Simulation summary

## B2 CsCl
revPBE results
low-frequency dielectric constant: 16
measured: static permittivity 6.95

## danburite (CaSi2B2O8)
r2SCANh results
low-frequency dielectric constant: 7
measured: static permittivity 6.74 (by parallel-plate capacitance, on a single crystal)

## perovskite ScPrO3
r2SCAN+D3 results
low-frequency dielectric constant: 23
measured: ScPrO3 (Pnma): static permittivity 29 (film, along b, microwave microscopy)

## zinc-blende InP in F-43m, #216
PBE results
low-frequency dielectric constant: 15
measured: static permittivity 12.6 (zincblende, 300 K)

## åkermanite (MgCa2Si2O7)
r2SCAN+rVV10 results
low-frequency dielectric constant: 10
measured: static permittivity 11.83 (in the basal plane, two-terminal capacitance at 1 MHz)

## ZrSe3 in P21/m
r2SCAN0 results
low-frequency dielectric constant: 10

## hexagonal GaN
LDA results
low-frequency dielectric constant: 10
measured: static permittivity 8.9 (wurtzite)

## hexagonal perovskite Nb4Ba5O15
PBE0 results
low-frequency dielectric constant: 101
measured: static permittivity 42 (powder, microwave dielectric resonator)

## orthorhombic PbCsBr3
r2SCAN results
low-frequency dielectric constant: 21
measured: static permittivity 20.5 (MHz dielectric measurement)

## CdIn2S4 in Fd-3m
LDA results
low-frequency dielectric constant: 13
measured: static permittivity 17

## geikielite (TiMgO3) in R-3, #148
BLYP results
low-frequency dielectric constant: 21
measured: static permittivity 17 (ceramic, at 5 GHz)

## zinc-blende AlP
r2SCAN+rVV10 results
low-frequency dielectric constant: 9
measured: static permittivity 9.8 (compilation)

## tetragonal spinel NbZnLiO4
r2SCAN+rVV10 results
low-frequency dielectric constant: 16
measured: static permittivity 14.6 (powder, microwave resonance at 8.7 GHz)

## chalcostibite CuSbS2
r2SCAN results
low-frequency dielectric constant: 21
measured: static permittivity 100 (295 K, at 10 GHz, along chain axis)

## Sr2AlNbO6 in Fm-3m
r2SCAN results
low-frequency dielectric constant: 26
measured: static permittivity 31 (ceramic, microwave frequency)

## 1:2 ordered perovskite Ta2MgBa3O9
PBE results
low-frequency dielectric constant: 35
measured: static permittivity 25 (polycrystal, microwave permittivity)

## TaGa3Sr3Si2O14 in P321, #150
HSE06 results
low-frequency dielectric constant: 13
measured: static permittivity 11.8 (langasite type, single crystal, along a, 298 K)

## zinc-blende AlAs in F-43m
B3LYP results
low-frequency dielectric constant: 10
measured: static permittivity 10.1 (zincblende, 298 K)

## cubic Sc2O3
r2SCAN results
low-frequency dielectric constant: 16
measured: static permittivity 14

## SrN2O6 in Pa-3, #205
HSE06 results
low-frequency dielectric constant: 6
measured: static permittivity 5.17 (SrN2O6 structure, polycrystal, 298 K)

## spinel Cr2ZnO4
r2SCAN+U, with HSE06's ε∞ results
low-frequency dielectric constant: 9

## tetragonal MoSrO4
PBE0 results
low-frequency dielectric constant: 10
measured: static permittivity 9.49 (ceramic, microwave frequency)

## rock-salt LiBr in Fm-3m
r2SCANh results
low-frequency dielectric constant: 15
measured: static permittivity 13.25

## scheelite-type BaMoO4 in I41/a
BLYP results
low-frequency dielectric constant: 11
measured: static permittivity 9.3 (ceramic, microwave frequency)